Computed values

MACE-MPA-0 (machine-learned potential) gives zircon-type scandium orthovanadate [I4₁/amd, tetragonal] (+3% biaxial strain parallel to (110)) an average volume per atom of 12.5 Å³/atom. When unstrained ScVO4 (I41/amd) is measured, the volume is 11.79 Å³/atom (296 K, diffraction). SCAN predicts that cadmium metaborate [Cccm, orthorhombic] (remark: doubtful) has a directionally averaged hole effective mass (harmonic mean) of 1.737 mₑ. PBEsol gives GdAgSe2 [I41md] (at 1.5 GPa) an average volume per atom of 23.0 Å³/atom. vdW-DF-cx predicts that MgGa [C2/m, monoclinic] (uniaxial strain ε = -0.8% along [001]) has a N(E) within ~0.2 eV of E_F of 0.367 states/eV per atom and a mean magnitude of the group velocity on the Fermi surface of 10.79 10⁵ m/s. TM predicts that Zr₂WSi₂ [P4/mbm, tetragonal] (+0.8% biaxial strain parallel to (001)) has a spectral reflectance at 589 nm of 51.95 %, a refractive index at a wavelength of 589 nm of 3.575, an optical constant k at λ = 589 nm of 2.971, a refractive index at a wavelength of 193 nm of 2.331 and an optical constant k at λ = 193 nm of 2.455. vdW-DF-cx gives sodium trichloride [R3̄m, rhombohedral] (uniaxial strain ε = +0.5% along [11̄00]) a m_e* of 0.72 mₑ. EAM (force field) predicts that Cu4Ni [I4/mmm] has a Voigt–Reuss–Hill shear modulus of 57.44 GPa, a modulus of elasticity (Hill average) of 150.7 GPa, an elastic tensor component C11 of 236.2 GPa, an elastic tensor component C12 of 57.19 GPa, an elastic tensor component C13 of 111.3 GPa and an elastic tensor component C33 of 168.8 GPa. WC gives Zn₃STe₂ [P1, triclinic] a computed E_g^dir of 0.469 eV. PBEsol gives Fe₂Mg₂OTe₃ [P4̄m2, tetragonal] (↑↑↓↓) an average nearest-neighbor distance ⟨d_NN⟩ of 2.351 Å. r²SCAN+SOC predicts that ZrHf2S [Cmcm] has a N(E) within ~0.2 eV of E_F of 0.509 states/eV per atom. r²SCAN gives Ru6CuRhAl16 [C2/m] (+3% biaxial strain in the (001) plane, other dimensions held) an average nearest-neighbor distance ⟨d_NN⟩ of 2.603 Å, a shortest Cu–neighbor distance in the first coordination shell of 2.598 Å and a largest Cu–ligand distance in the first coordination shell of 3.259 Å. PET-OMat-S (machine-learned potential) predicts that LaTi2FeO6 [R3] has an average volume per atom of 11.8 Å³/atom.